DFT results

Calculations on monoclinic NaFe₂O₃ [P2₁/m] with r²SCAN+U yield a volume per atom of 11 Å³ per atom. Measurements on NaFe2O3 (P-3m1) find a volume of 10.42 Å³/atom (diffraction).
Calculations on rhombohedral bismuth fluoride [R3̄c] with r²SCAN+rVV10 yield a volume per atom of 18 Å³ per atom. Measurements on BiF3 (Fm-3m) find a volume of 12.09 Å³/atom (295 K, diffraction).
With r²SCAN+U+rVV10, we obtain for monoclinic Mn(OH)₃·H₂O [P2₁] a volume per atom of 7 Å³ per atom.
Calculations on hexagonal RbVF₃ [P6₃/mmc] with r2SCAN meta-GGA yield a volume per atom of 16 Å³ per atom. As measured, RbVF3 (Pm-3m) has a volume of 14.63 Å³/atom (diffraction).
With r2SCAN meta-GGA, we obtain for Sc3BePb [Pm-3m] a volume per atom of 22 Å³ per atom.
Calculations on hexagonal CeRu₃Si₂ [P6/mmm] with r2SCAN meta-GGA yield a volume per atom of 16 Å³ per atom.
Calculations on CuMnCr2O6 [P1] with r2SCAN meta-GGA yield a volume per atom of 10 Å³ per atom.
With r2SCAN meta-GGA, we obtain for monoclinic SrNi₃O₆ [C2/m] a volume per atom of 12 Å³ per atom.